Simulation summary

crystal	space group	system	expt.	method	remark	theoretical energy band gap [eV]
BiInSe3	Pnma, No. 62	(0 1 0) slab, 8.2 Å thick	BiInSe3 (alloy, R-3m): band gap 0.85 eV (film, optical)	HSE12s	doubtful: the step to a band edge, which was taken from another method's bands, may not hold here	2.21
LaScPt2Zn	I-4m2, No. 119	(1 0 0) slab, 8.1 Å thick	-	DFT-HSE06	-	0.00
Co4Pt4Ni	I4/mmm, No. 139	(1 0 0) slab, 7.9 Å thick	-	PBEsol+DMFT	-	0.00
Cd2Zn3Se5	I-4m2	(100) surface, 4.1 Å film	-	DFT-HSE06	-	2.89